compound & space group & theory & mean atomic volume [Å³/atom] & lab value \\
\hline
thallium fluoride (TlF$_{3}$) & Pnma, #62 & r2SCAN+rVV10 & 12.2 & volume = 12.25 Å³/atom (diffraction) \\
NbSeI & F$\bar{4}$3m, #216 & optB86b-vdW & 26.2 & volume = 26.11 Å³/atom (diffraction) \\
bismuth aluminum bromide (Bi$_{5}$Al$_{3}$Br$_{12}$) & R32, #155 & r2SCAN+D4 & 37.3 & - \\
Eu$_{2}$Cu$_{2}$SiAs & Pc, #7 & r²SCAN & 20.8 & - \\
strontium calcium iodide (SrCaI$_{4}$) & I$\bar{4}$m2, #119 & r2SCAN+rVV10 & 44.6 & - \\
TlAlO2 & P213 & HSE06 & 15.7 & TlAlO2 (R-3m): volume = 14.90 Å³/atom (diffraction) \\
thallium gold sulfide (TlAuS$_{2}$) & P4/mbm, #127 & HSEsol & 24.3 & - \\
Na$_{2}$H(BH$_{4}$) & Pc, #7 & r²SCAN & 12.0 & - \\